2H-WSe2: calculated and measured properties

Direct gap. Calculations give 1.78 eV with DD-RSH-CAM+SOC, 1.52 eV with PBE, 1.58 eV with SOGGA, 1.64 eV with r2SCAN, 2.07 eV with GW (G₀W₀@HSE06), 1.55 eV with LDA, 1.52 eV with optB86b-vdW, 1.94 eV with HSE06, 1.93 eV with GW (G₀W₀@r²SCAN), 1.39 eV with r²SCAN+rVV10+SOC, 1.71 eV with mTASK, 1.96 eV with GW (G₀W₀@LDA), 1.62 eV with MVS and 1.99 eV with GW (G₀W₀@PBE). Measurements give 1.78 eV (smallest direct gap, 2H, single crystal, 117 K, A exciton series limit, n = 2 to 5, thickness above 200 nm, exciton absorption series) and 1.62 eV (smallest direct gap, spectroscopic ellipsometry).

Cohesive energy. Calculations give 4.95 eV/atom with r2SCAN and 5.21 eV/atom with r²SCAN+rVV10. Experiment gives 5.13 eV per atom (heats of formation).

Debye temperature. Calculations give 245 K with r²SCAN+rVV10. Measurements give 235 K (polycrystal, calorimetric, relaxation calorimetry).

Hole mobility at 300 K. Calculations give 447.9 cm²/(V s) with PBEsol on HSE06 bands+SOC. In the lab it is 80 cm²/(V s) (1e+16 carriers per cm³, 295 K, Hall mobility, Hall coefficient and conductivity) and 200 cm²/(V s) (single crystal, 1e+17 carriers per cm³, p-type, as-grown).

Electron mobility at 300 K. Calculations give 194.7 cm²/(V s) with PBEsol on HSE06 bands+SOC. In the lab it is 100 cm²/(V s).

Static dielectric constant. Calculations give 13.12 with LDA, 11.95 with r²SCAN+D3(BJ), 11.9 with r²SCAN and r²SCAN+rVV10, 13.28 with PBE+D3(BJ), 11.9 with r²SCAN+rVV10 and 11.1 with r2SCAN. Measurements give 9 (along c) and 16 (in the basal plane).

Highest zone-center phonon (calculated without LO-TO splitting). Calculations give 299 cm⁻¹ with PET-OMat, harmonic, on a structure that the potential relaxed and DFT didn't, 306 cm⁻¹ with PBEsol, 304 cm⁻¹ with vdW-DF-cx, 311 cm⁻¹ with revPBE+D3, 319 cm⁻¹ with HSE06, 300 cm⁻¹ with PBE+U, 310.9 cm⁻¹ with r²SCAN+D3(BJ), 312 cm⁻¹ with PET-MAD, harmonic, on a structure that the potential relaxed and DFT didn't, 304 cm⁻¹ with PET-OMAD, harmonic, on a structure that the potential relaxed and DFT didn't, 321 cm⁻¹ with PBE0, 308 cm⁻¹ with r2SCAN, 299 cm⁻¹ with PBE, 311 cm⁻¹ with r²SCAN+D3 and 310 cm⁻¹ with SCAN. Experiment gives 310 cm⁻¹ (resonant Raman scattering).

Formation energy. Calculations give -0.556 eV/atom with PET-OMat-S+D3(BJ) (machine-learned potential), -0.53 eV/atom with SCAN, -0.613 eV/atom with r2SCAN, -0.582 eV/atom with revTPSS, -0.617 eV/atom with r²SCAN+D4, -0.607 eV/atom with LDA, -0.424 eV/atom with vdW-DF2, -0.596 eV/atom with PBEsol, -0.632 eV/atom with RPA@r²SCAN, -0.564 eV/atom with vdW-DF-cx, -0.567 eV/atom with MS2, -0.633 eV/atom with HSE06, -0.544 eV/atom with optB88-vdW and -0.588 eV/atom with r²SCAN, corrected for spin-orbit coupling. Experiment gives -185.3 kJ/mol, or -0.6402 eV/atom (formation enthalpy, 298 K), -190.2 kJ/mol, or -0.6571 eV/atom (formation enthalpy, 298.15 K, third-law evaluation of vapour pressures at 1173-1423 K, uncertainty 10 kJ/mol, Knudsen effusion), -185.5 kJ/mol, or -0.6409 eV/atom (formation enthalpy, powder, 298.15 K, fluorine combustion calorimetry) and -190 kJ/mol, or -0.64 eV per atom (formation enthalpy, at 298 K).

Lattice thermal conductivity at 300 K. Calculations give 39.77 W/(m K) with r²SCAN+rVV10, 39.24 W/(m K) with Boltzmann equation in r²SCAN+rVV10, 39.83 W/(m K) with r²SCAN+D3(BJ), 38.8 W/(m K) with Boltzmann equation in r²SCAN+D4, 34.91 W/(m K) with rev-vdW-DF2, 43.18 W/(m K) with PET-OMAD-S+D3(BJ) (machine-learned potential), 34.48 W/(m K) with PET-OMat-S+D3(BJ) (machine-learned potential) and 30.92 W/(m K) with rVV10. In the lab it is 2.45 W/(m K) (thermal conductivity, along c, 295 K, time-domain thermoreflectance), 40 W/(m K) (thermal conductivity, in the basal plane, 295 K, time-domain thermoreflectance) and 2.2 W/(m K) (thermal conductivity, along c, 295 K, time-domain thermoreflectance).

Lattice constant a. Calculations give 3.292 Å with OFR2, 3.271 Å with PBEsol, 3.329 Å with BEEF-vdW, 3.286 Å with PBE0, 3.279 Å with MS2, 3.321 Å with PBE, 3.284 Å with HSE06, 3.299 Å with r²SCAN+D3(BJ), 3.296 Å with vdW-DF3-opt2, 3.3 Å with r²SCAN+rVV10, 3.258 Å with HSEsol, 3.315 Å with r2SCAN, 3.303 Å with r²SCANh and 3.25 Å with LDA. Measurements give 3.28 Å and 3.3 Å.